Simulation summary

crystal & symmetry & expt. & method & atomic volume [Å3/atom] \\
\hline
monoclinic Co2Pt3Fe2 & C2/m, No. 12 & - & MACE-MPA-0 (machine-learned potential) & 13.5 \\
monoclinic cobalt digermanide & C2/m, No. 12 & - & PET-OMat-S (machine-learned potential) & 14.8 \\
orthorhombic ZnSnCd2O4 & Imm2, No. 44 & - & DFT (r2SCAN) & 16.5 \\
orthorhombic SnPb4Se2Te3 & Imm2, No. 44 & - & DFT-PBEsol & 31.0 \\
hexagonal GaNbHfC & P-6m2, No. 187 & - & AM05 & 14.8 \\
orthorhombic Sn4SiGe3 & Pmm2, No. 25 & - & DFT-PBEsol & 28.0 \\
tetragonal PdBa2S & P4/mmm, No. 123 & - & PET-OMat-S (machine-learned potential) & 34.3 \\
orthorhombic hafnium oxide & Pnma, No. 62 & HfO2 (P21/c): volume = 11.53 Å³/atom (diffraction) & DFT-PBEsol & 20.6 \\